Calculations on CsTaCl6 [C2/m] with PET-OMat-S (machine-learned potential) yield an enthalpy of formation of -1.8 eV/atom. When CsTaCl6 (phase not stated) is measured, the formation enthalpy is -1410 kJ/mol (single crystal, 298 K).
With DFT (r2SCAN), we obtain for Pd$_{3}$Se$_{4}$ [Fd$\bar{3}$m] (on the lattice of Mn3Se4) an average nearest-neighbour interatomic distance of 2.539 angstrom and a mean first-shell distance at the Pd site of 2.559 angstrom.
Calculations on MgNa2SnSe4 [I-4] with DFT (r2SCAN) yield a B$_{0}$ of 24 GPa.
Calculations on BeCdPb$_{2}$As$_{4}$ [I$\bar{4}$] (-3.6% uniaxial strain along [110]) with PET-OMAD-S (machine-learned potential) yield an energy relative to the unstrained structure of 5.993 meV/atom and a uniaxial stress σ (positive in tension) of -1.988 GPa.
Calculations on C$_{4}$H$_{6}$N$_{6}$O$_{3}$ [C2/c] with r2SCANh yield a calculated direct band gap of 3.178 eV.
Calculations on β-cristobalite SiO$_{2}$ [I$\bar{4}$2d] (-1.2% biaxial strain in the (100) plane) with DD-r2SCANH yield a calculated direct band gap of 10.64 eV. Measurements on unstrained SiO2 (P42/mnm) find an optical gap of 8.75 eV (single crystal, 290 K, optical absorption threshold).
Calculations on Fe2CrCSn [P4/mmm] with MACE-MPA-0 (machine-learned potential) yield a lowest ω$_{opt}$(Γ) (< 0 if imaginary) of 102.4 cm⁻¹.
Calculations on Ru$_{2}$NiSnSi$_{2}$ [P4/mmm] (on the lattice of Ru2NiGeSi2) with hybrid DFT (HSE06) (remark: doubtful: a control may not isolate what it is meant to, or may not be quite as described) yield a B$_{0}$ of 320 GPa.
Calculations on Ge$_{3}$Si$_{2}$C [P3m1] with SCAN yield a density of states within about 0.4 eV of the Fermi energy of 0.113 states/eV per atom.
Calculations on In$_{2}$Al$_{2}$PSb$_{3}$ [P$\bar{4}$m2] with DFT-PBEsol yield an electron band mass of 0.05 m_0.
Calculations on C10H12As2O8S2 [P-1] with HISS yield a calculated direct band gap of 2.055 eV.
Calculations on K$_{6}$Na$_{6}$BiSb$_{3}$ [Cm] with DFT-PBEsol (remark: doubtful: the gap is so narrow that the bands may be inverted) yield a direction-averaged hole mass m$_{h}$ (harmonic mean) of 0.307 m_0.